Computed values

Q: What does r2SCAN meta-GGA give for monoclinic lithium manganese(III) oxide (LiMnO₂) (P2₁/c)?
A: The calculated minimum direct band gap is 1.41 eV.

Q: What does r2SCAN meta-GGA give for ordered inverse spinel magnesium orthostannate (P4₁22)?
A: The calculated minimum direct band gap is 3.87 eV.

As measured, CeNbO4 (C2/c) has an optical gap of 3.25 eV (from a fit with excitons, not a Tauc plot, at room temperature, by diffuse reflectance, on a powder).
Q: What does HSE06 hybrid DFT give for monoclinic cerium niobate?
A: The calculated minimum direct band gap is 2.91 eV.

Q: What does HSE06 hybrid DFT give for tetragonal CsInO₂ (P4/nmm)?
A: The calculated minimum direct band gap is 2.29 eV.

Q: What does HSE06 hybrid DFT give for LuAuSe2 (Pnnm)?
A: The calculated minimum direct band gap is 2.11 eV.

Task: estimate the r2SCANh result for monoclinic Na₂LiScO₂(N₃)₂ (Cm).
Answer: calculated minimum direct band gap 4.81 eV and formation energy with respect to competing phases 69 meV/atom

Task: estimate the r2SCAN+U result for orthorhombic VP₂O₇ (I2₁2₁2₁).
Answer: calculated minimum direct band gap 2.58 eV

Q: What does HSE06 hybrid DFT give for TlScTe2 (R-3m)?
A: The calculated minimum direct band gap is 1.18 eV.

Q: What does HSE06 hybrid DFT give for monoclinic strontium tellurite (SrTeO₃) (P2₁/c)?
A: The calculated minimum direct band gap is 5.11 eV.

Task: estimate the r2SCAN+D4 result for trigonal aluminum oxyfluoride (AlOF) (P3m1).
Answer: calculated minimum direct band gap 6.83 eV

Q: What does HSEsol give for orthorhombic Sr₂ThSe₄ (Cmmm)?
A: The calculated minimum direct band gap is 3.15 eV, the mass per unit volume is 5.09 g/cm^3 and the formation energy with respect to competing phases is 62 meV/atom.

Q: What does r2SCAN+U give for monoclinic Ba₂SrCoO₄ (C2/c)?
A: The calculated minimum direct band gap is 2.58 eV.

Experiment gives ZnIn2Te4 (defect chalcopyrite, I-4) a density of 5.83 g/cm³. Experiment gives ZnIn2Te4 (phase not stated) a smallest direct gap of 1.87 eV (300 K, unpolarized reflection).
Q: What does HSE06+D3 give for cubic zinc indium telluride (ZnIn₂Te₄) (Fd3̄m)?
A: The calculated minimum direct band gap is 0.85 eV, the mass per unit volume is 6.43 g/cm^3 and the formation energy with respect to competing phases is 83 meV/atom.

Q: What does HSE06 hybrid DFT give for trigonal K₂BaO₂ (P3̄m1)?
A: The calculated minimum direct band gap is 4.17 eV.

Task: estimate the HSE06 hybrid DFT result for cubic RbLuMgF₆ (F4̄3m).
Answer: calculated minimum direct band gap 9.39 eV

Q: What does HSE06 hybrid DFT give for AlSn2PO6 (P-31c)?
A: The calculated minimum direct band gap is 3.80 eV.